Na5Al3Cr2O10 (C2/m) was studied in r²SCAN+U, where its largest local moment equals 2.45 Bohr magnetons, its μ_0M equals 0.00 T and its energy change from FM to the most stable non-FM ordering equals -10 meV per magnetic atom.
La3Eu2Pb3 (P6_3/mcm, hexagonal) was studied in r2SCAN, where its largest local moment equals 6.99 Bohr magnetons, its μ_0M equals 0.04 T, its unsigned degree of spin polarisation at E_F equals 14 % and its energy change from FM to the most stable non-FM ordering equals -5 meV per magnetic atom.
Sr2FeO4 (I4/mmm, tetragonal) was studied in r2SCAN (remark: the magnetic order is undecided), where its largest local moment equals 3.14 Bohr magnetons, its μ_0M equals 0.49 T, its unsigned degree of spin polarisation at E_F equals 35 % and its energy change from FM to the most stable non-FM ordering equals 1 meV per magnetic atom. Experiment gives it an ordered moment of 2.65 μB (for Fe, 1.8 K, neutron powder diffraction).
Within r²SCAN+U, La2MnGaO6 (C2/m, monoclinic) (remark: the magnetic order is undecided) is found to have a largest local moment of 3.32 Bohr magnetons, a μ_0M of 0.39 T and an energy change from FM to the most stable non-FM ordering of 0.0 meV per magnetic atom.